Calculated properties

r2SCAN+rVV10 gives the nickel hafnium sulfide Ni2HfS4 (space group C2/m, #12) a volume of 17 Å^3/atom.
r2SCAN predicts that Ta2Fe3Ni intermetallic (space group P6_3/mmc, #194) has a volume of 13 Å^3/atom.
r2SCAN+U predicts that Mg4FeO5 (space group R-3m) has a volume of 9 Å^3/atom.
r2SCAN gives UNi2P2 (space group I4/mmm) a volume of 14 Å^3/atom.
r2SCAN+rVV10 gives the cesium sodium vanadium iodide Cs2NaVI6 (space group C2/m, #12) a volume of 41 Å^3/atom.
r2SCAN+D4 predicts that defect chalcopyrite ZnGa2S4 has a volume of 21 Å^3/atom.
r2SCAN+rVV10 gives Hg3SiSe2F6 (space group P-3m1, #164) a volume of 18 Å^3/atom.
PBE gives MnV(BO3)2 (space group R-3) a volume of 9 Å^3/atom.
HSEsol gives CsNbI4Cl2 (space group Cm, #8) a volume of 40 Å^3/atom.
vdW-DF3-opt2 predicts that ReSeS (space group P-1, #2) has a volume of 20 Å^3/atom.
r2SCAN predicts that the cesium scandium molybdenum oxide CsScMo2O8 (space group P-3m1, #164) (spin polarisation off) has a volume of 20 Å^3/atom.
r2SCAN gives TiNi2Be intermetallic (space group R-3m, #166) a volume of 11 Å^3/atom.
r2SCAN+rVV10 gives trirutile Bi2MgO6 a volume of 13 Å^3/atom.
As measured, NaMgF3 (Pnma) has a volume of 11.23 Å³/atom (225 K, diffraction). r2SCAN gives NaMgF3 (space group Cmcm) a volume of 11 Å^3/atom.
Experimentally, Li2Ca (Fd-3m) has a volume of 28.94 Å³/atom (diffraction). r2SCAN gives Li2Ca intermetallic (space group Fm-3m, #225) a volume of 37 Å^3/atom.
In the lab, LuOI (P4/nmm) shows a volume of 22.80 Å³/atom (293 K, diffraction). r2SCAN+rVV10 predicts that LuOI (space group Pnma, #62) has a volume of 22 Å^3/atom.
r2SCAN predicts that the copper cobalt oxide Cu3Co2O8 (space group R3m, #160) has a volume of 10 Å^3/atom.
r2SCAN predicts that LiSr2Mg intermetallic (space group Pm-3m, #221) has a volume of 38 Å^3/atom.
r2SCAN+U gives NiAlF5 (space group Immm) a volume of 11 Å^3/atom.
r2SCAN+D4 gives NbBr3Cl (space group Cc, #9) (spin polarisation off) a volume of 28 Å^3/atom.
PBE predicts that Gd3CHSe2 (space group P63/mmc) has a volume of 19 Å^3/atom.
r2SCAN gives Re5Os3Pd4 intermetallic (space group P3m1, #156) a volume of 15 Å^3/atom.
r2SCAN+D3 gives ZrSeS (space group Pnma) a volume of 25 Å^3/atom.
r2SCAN gives tetragonal LaSeF a volume of 21 Å^3/atom.